Simulation summary

PBE0 predicts that Cu3N in Pm-3m has a cell volume per atom of 13.9 Å³ per atom. In the lab, it shows a volume of 13.87 Å³/atom (diffraction).